Within LDA, arsenic triiodide (R-3) (at a pressure of 1 GPa) (remark: without LO-TO splitting) is found to have a highest optical phonon frequency at Γ of 211 cm-1. As measured, AsI3 (R-3) at ambient pressure has a highest zone-centre phonon of 216 cm⁻¹ (solid-state vibrational spectra).
gallium aluminum antimonide (GaAlSb<sub>2</sub>) (R3m) (-2.25% [0001] uniaxial strain) was studied in LDA (remark: without LO-TO splitting), where its highest optical phonon frequency at Γ equals 334 cm-1.
Within PBEsol, KTaO3 (Pm-3m) (-3.6% biaxial strain in the (001) plane, other dimensions held) (remark: without LO-TO splitting) is found to have a highest optical phonon frequency at Γ of 695 cm-1. In experiments on unstrained KTaO3 (Pm-3m), the highest zone-centre phonon is 546 cm⁻¹ (single crystal, 300 K, hyper-Raman scattering).
A sheet of WSSe (+0.75% biaxial strain in its plane) was studied in MACE-MPA-0 (machine-learned potential) (remark: without LO-TO splitting), where its highest optical phonon frequency at Γ equals 394 cm-1.
Within PBEsol, B2Te5 (I4/m) (remark: without LO-TO splitting) is found to have a highest optical phonon frequency at Γ of 633 cm-1.
Within GFN1-xTB (tight binding), InGaAlP3 (Cm) (remark: without LO-TO splitting) is found to have a highest optical phonon frequency at Γ of 395 cm-1.
Within LDA, lead zinc sulfide (PbZnS<sub>2</sub>) (P-6m2) (remark: without LO-TO splitting) is found to have a highest optical phonon frequency at Γ of 296 cm-1.
α-KHF2 (I4/mcm) (+0.75% uniaxial strain along [110]) was studied in PBEsol (remark: without LO-TO splitting), where its highest optical phonon frequency at Γ equals 1643 cm-1. In the lab, unstrained KHF2 (I4/mcm) shows a highest zone-centre phonon of 1450 cm⁻¹ (infrared absorption between 90 and 293 K).
intermetallic RuNiAl<sub>2</sub> (P4/mmm) was studied in PBE (remark: without LO-TO splitting), where its highest optical phonon frequency at Γ equals 373 cm-1.
Within PBEsol, cubic perovskite cesium cadmium fluoride ((001) plane strained biaxially by +2%, remaining dimensions unchanged) (remark: without LO-TO splitting) is found to have a highest optical phonon frequency at Γ of 374 cm-1.
zirconium tungsten titanium silicide (Zr<sub>2</sub>WTiSi<sub>4</sub>) (Pm) was studied in SevenNet-l3i5 (machine-learned potential) (remark: without LO-TO splitting), where its highest optical phonon frequency at Γ equals 430 cm-1.
A 2D sheet of zirconium disulfide (biaxially strained in plane by -1.5%) was studied in LDA (remark: without LO-TO splitting), where its highest optical phonon frequency at Γ equals 357 cm-1.
rock-salt lanthanum antimonide ((001) plane strained biaxially by +1.5%, remaining dimensions unchanged) was studied in r2SCAN (remark: without LO-TO splitting), where its highest optical phonon frequency at Γ equals 119 cm-1.
WMoSeTe3 (P3m1) (-2.25% biaxial strain in the (0001) plane, other dimensions held) was studied in rev-vdW-DF2 (remark: without LO-TO splitting), where its highest optical phonon frequency at Γ equals 315 cm-1.
Na<sub>2</sub>Li<sub>2</sub>OSe (R3m) was studied in PBEsol (remark: without LO-TO splitting), where its highest optical phonon frequency at Γ equals 442 cm-1.
zinc-blende cadmium sulfide (F-43m) (-0.75% [111] uniaxial strain) was studied in revPBE+D3 (remark: without LO-TO splitting), where its highest optical phonon frequency at Γ equals 252 cm-1. In the lab, CdS (F-43m) shows a highest zone-centre phonon of 246 cm⁻¹ (film, 4.1 nm, 100 K, in situ resonant Raman).
Within optB88-vdW, zinc tin antimonide (P-4m2) (remark: without LO-TO splitting) is found to have a highest optical phonon frequency at Γ of 194 cm-1.
Within PBEsol, bismuth thiophosphate (Cmcm) (remark: without LO-TO splitting) is found to have a highest optical phonon frequency at Γ of 550 cm-1.
rutile magnesium fluoride (P4<sub>2</sub>/mnm) was studied in PBE (remark: without LO-TO splitting), where its highest optical phonon frequency at Γ equals 494 cm-1. As measured, it has a highest zone-centre phonon of 515 cm⁻¹ (polarized Raman scattering at room temperature).
lanthanum aluminum oxide (La<sub>3</sub>AlO<sub>6</sub>) (P3m1) was studied in MACE-MPA-0 (machine-learned potential) (remark: without LO-TO splitting), where its highest optical phonon frequency at Γ equals 675 cm-1.
Within PBEsol, hcp nickel (P6<sub>3</sub>/mmc) ((0001) plane strained biaxially by +3%) (remark: without LO-TO splitting) is found to have a highest optical phonon frequency at Γ of 306 cm-1.
Within PET-MAD-S 1.6 (machine-learned potential), scandium aluminum nitride (Sc<sub>3</sub>AlN<sub>4</sub>) (I4/mmm) ((001) plane strained biaxially by -0.5%) (remark: without LO-TO splitting) is found to have a highest optical phonon frequency at Γ of 606 cm-1.
Within PBE, 4H-Ge (P63/mmc) (+1.5% biaxial strain in the (0001) plane) (remark: without LO-TO splitting) is found to have a highest optical phonon frequency at Γ of 280 cm-1. Experimentally, Ge (Fd-3m) has a highest zone-centre phonon of 300 cm⁻¹ (at room temperature, by Raman spectroscopy, on intrinsic Ge).
lithium bismuthide (Fm-3m) (fixed Li<sub>3</sub>Zn cell) was studied in PBEsol (remark: without LO-TO splitting), where its highest optical phonon frequency at Γ equals 381 cm-1.